{"formula": "tetragonal NaBa4CuO4(CO3)2", "sg": "I-42m", "xc": "r2SCAN", "static permittivity": 12.5}
{"formula": "calciborite (CaB2O4)", "sg": "Pccn", "xc": "r2SCAN", "static permittivity": 7.2}
{"formula": "hexagonal La3WO6(BO3)", "sg": "P63", "xc": "r2SCAN", "static permittivity": 18.5}
{"formula": "triclinic BaFeSn2F8", "sg": "P-1", "xc": "r2SCAN+U and HSE06", "static permittivity": 14.0}
{"formula": "cubic BaZrO3", "sg": "Pm-3m", "xc": "r2SCAN", "static permittivity": 54.3, "experiment": "static permittivity = 40 (ceramic, at 7 GHz)"}
{"formula": "orthorhombic Cu3O2(AsO4)", "sg": "Cmc21", "xc": "r2SCAN and HSE06", "static permittivity": 10.2}
{"formula": "K3Na8Fe(NO3)2(SO4)6·6H2O", "sg": "R-3", "xc": "r2SCAN+U+rVV10 and HSE06", "static permittivity": 5.1}
{"formula": "tetragonal nickel rhodite", "sg": "I41/amd", "xc": "r2SCAN+U and HSE06", "static permittivity": 10.3}
{"formula": "AgPd(SO4)2", "sg": "C2/m", "xc": "r2SCAN and PBEsol+U", "static permittivity": 15.3}
{"formula": "rhombohedral cobalt orthotellurate", "sg": "R3", "xc": "r2SCAN+U and HSE06", "static permittivity": 11.5}
{"formula": "FeNbF6", "sg": "P-1", "xc": "r2SCAN+U and HSE06", "static permittivity": 6.4}
{"formula": "orthorhombic vanadium(IV) oxide", "sg": "Pbca", "xc": "r2SCAN+U and HSE06", "static permittivity": 26.4, "experiment": "VO2 (monoclinic, P21/c): static permittivity = 30 (low-temperature insulating phase, approximate)"}
{"formula": "triclinic tungsten(IV) chloride", "sg": "P-1", "xc": "r2SCAN+U+rVV10 and HSE06", "static permittivity": 6.2}
{"formula": "RbAuCl4", "sg": "C2/c", "xc": "r2SCAN and r2SCAN+rVV10", "static permittivity": 5.1}
{"formula": "monoclinic Ni(C2H8N2)(C2O4)", "sg": "C2/m", "xc": "r2SCAN+rVV10 and HSE06", "static permittivity": 3.7}
{"formula": "Ca3Cr2Si3O12 garnet", "xc": "r2SCAN+U and HSE06", "static permittivity": 8.8}
{"formula": "monoclinic calcium gadolinium oxoborate", "sg": "Cm", "xc": "r2SCAN and HSE06", "static permittivity": 10.4, "experiment": "static permittivity = 10.5 (along a, free permittivity ε11)"}
{"formula": "alpha-chromium(IV) fluoride", "sg": "P42/mnm", "xc": "r2SCAN+U+rVV10 and HSE06", "static permittivity": 4.8}
{"formula": "monoclinic LaAg2O4", "sg": "C2/c", "xc": "r2SCAN and HSE06", "static permittivity": 15.1}
{"formula": "orthorhombic Ca2SnS4", "sg": "Pnma", "xc": "r2SCAN and r2SCAN+rVV10", "static permittivity": 8.0}
{"formula": "monoclinic Hg3O2Cl2", "sg": "P21/c", "xc": "r2SCAN", "static permittivity": 15.0}
{"formula": "CsH3P2O7·H2O", "sg": "P-1", "xc": "r2SCAN", "static permittivity": 6.1}
{"formula": "orthorhombic KCu2VSe4", "sg": "Ama2", "xc": "r2SCAN", "static permittivity": 12.6}
{"formula": "betaII-dilithium manganese silicate", "xc": "r2SCAN+U and HSE06", "static permittivity": 6.4}